{"compound": "tetragonal CuO4I", "space_group": "I-42m, No. 121", "method": "revPBE+D3(BJ)", "remark": "doubtful", "DOS within ~0.2 eV of E_F [states/eV per atom]": 0.285}
{"compound": "tetragonal ordered Mg0.5Zn0.5O", "space_group": "P-4m2, No. 115", "system": "(001) biaxial strain, ε_∥ = +1.5%, ε_⊥ = 0", "method": "PBE+U+D3(BJ)", "one-third of the trace of the high-frequency dielectric tensor": 3.759}
{"compound": "monoclinic ordered Ge1.5Si1.5N4", "space_group": "C2, No. 5", "system": "+3% (100) biaxial strain", "method": "PBEsol", "energy difference ΔE with respect to the unstrained lattice [meV per atom]": 17.47, "direction-averaged in-plane stress σ_ip (positive for tension) [GPa]": 9.082}
{"compound": "orthorhombic TiSn3O8", "space_group": "Pmmm, No. 47", "method": "r2SCAN", "theoretical energy band gap [eV]": 1.40}
{"compound": "SiGe", "space_group": "Imm2", "method": "PBE", "remark": "without LO-TO splitting", "maximum zone-center phonon frequency (no LO-TO splitting) [1/cm]": 462, "observed": "Si0.5Ge0.5 (diamond-type random alloy, Fd-3m): highest zone-centre phonon 490 cm⁻¹ (film, 300 K, Raman scattering)"}
{"compound": "Cu2Si", "space_group": "P63/mmc", "system": "at 6 GPa", "method": "r2SCAN", "DOS within ~0.2 eV of E_F [states/eV per atom]": 0.263}
{"compound": "tetragonal ordered TlInI0.5Cl0.5Br", "space_group": "P4mm, No. 99", "system": "uniaxial [110] strain of -3.6%", "method": "PET-OMAD-S (machine-learned potential)", "energy difference ΔE with respect to the unstrained lattice [meV per atom]": 3.293, "tension-positive uniaxial stress [GPa]": -0.977}
{"compound": "HfSi5N8", "space_group": "I-4", "method": "PET-MAD-S 1.6 (machine-learned potential)", "G_VRH [GPa]": 94.02, "isotropic Young's modulus in the Voigt–Reuss–Hill (VRH) scheme [GPa]": 249.4, "c11 [GPa]": 311.8, "c12 [GPa]": 244.1, "c13 [GPa]": 189.8, "c33 [GPa]": 296.0}
{"compound": "orthorhombic ordered Ta0.5Nb0.5VSi2", "space_group": "Pmmm, No. 47", "method": "PET-MAD-S 1.6 (machine-learned potential)", "lowest ω_opt(Γ) (< 0 if imaginary) [1/cm]": -147.7}
{"compound": "TiSiO4", "space_group": "F-43m", "system": "+1.5% biaxial strain in the (001) plane, other dimensions held", "method": "LDA+U", "energy difference ΔE with respect to the unstrained lattice [meV per atom]": 6.716, "direction-averaged in-plane stress σ_ip (positive for tension) [GPa]": 3.390}
{"compound": "Ta2CrV2N5", "space_group": "P3m1", "method": "PBEsol", "DOS within ~0.2 eV of E_F [states/eV per atom]": 0.242}
{"compound": "cubic cobalt hexafluorozirconate", "space_group": "Fm-3m, No. 225", "method": "RPBE", "remark": "not the ground state", "DOS within ~0.2 eV of E_F [states/eV per atom]": 0.913, "spin polarization P close to the Fermi level [%]": -100, "max. atomic spin moment m_s [μ_B]": 2.715}
{"compound": "body-centered cubic sodium", "method": "PBEsol", "density [g/cm^3]": 1.052, "average nearest-neighbor distance [Å]": 3.613, "a [Å]": 4.172, "average distance from the Na site to its 8 nearest neighbors [Å]": 3.613, "observed": "density 0.971 g/cm³ (at STP), a = 4.29 Å (bcc, 298 K)"}
{"compound": "trigonal AlTiO3", "space_group": "P3m1, No. 156", "system": "pressure: 4.5 GPa", "method": "r2SCAN", "atomic volume [Å3/atom]": 10.3}
{"compound": "monoclinic La4AgAuCu2Se8", "space_group": "P2, No. 3", "system": "uniaxial [010] strain of +1.5%", "method": "PBEsol", "theoretical direct band gap [eV]": 0.992}
{"compound": "tetragonal Sc2AlN3", "space_group": "I4/mmm, No. 139", "system": "uniaxial [110] strain of +3%", "method": "optB86b-vdW", "remark": "without LO-TO splitting", "maximum zone-center phonon frequency (no LO-TO splitting) [1/cm]": 719}
{"compound": "hexagonal ZrWN2", "space_group": "P-6m2, No. 187", "method": "PBEsol", "DOS within ~0.2 eV of E_F [states/eV per atom]": 0.161, "mean Fermi speed [10⁵ m/s]": 2.949}
{"compound": "tetragonal CrTiN2", "space_group": "P4/mmm, No. 123", "method": "LDA", "DOS within ~0.2 eV of E_F [states/eV per atom]": 0.510, "mean Fermi speed [10⁵ m/s]": 4.127, "spin polarization P close to the Fermi level [%]": 19.04, "max. atomic spin moment m_s [μ_B]": 2.005}
{"compound": "rhombohedral ordered GeS0.5Se0.5", "space_group": "R-3m, No. 166", "method": "PBE", "density [g/cm^3]": 4.983, "average nearest-neighbor distance [Å]": 2.755, "a [Å]": 3.925, "unit-cell parameter c [Å]": 19.21, "average distance from the Ge site to its 6 nearest neighbors [Å]": 2.775}
{"compound": "rock-salt SrS", "space_group": "Fm-3m", "method": "SevenNet-l3i5+D3(BJ) (machine-learned potential)", "bulk modulus B_0 [GPa]": 53, "observed": "bulk modulus 58 GPa (powder)"}
{"compound": "trigonal NbAlN2", "space_group": "P3m1, No. 156", "system": "pressure: 12 GPa", "method": "PBEsol", "a [Å]": 3.069, "unit-cell parameter c [Å]": 5.512, "density [g/cm^3]": 5.464, "average nearest-neighbor distance [Å]": 1.908}
{"compound": "tetragonal Cs2Mn6O7", "space_group": "P4_2/mnm, No. 136", "method": "r2SCAN", "net magnetic moment μ [Bohr magnetons per atom]": 0.00}
{"compound": "Li2MnAlF7", "space_group": "Imma", "method": "r2SCAN", "theoretical gap between occupied and unoccupied bands at the sampled k-points (may overestimate the band gap, reported as 0 below 0.1 eV) [eV]": 3.73}
{"compound": "Mo2SeTe3", "system": "sheet, +1% uniaxial strain in its plane, at right angles to a shortest lattice vector, other dimensions held", "method": "optB88-vdW", "remark": "doubtful", "EA [eV]": 3.86}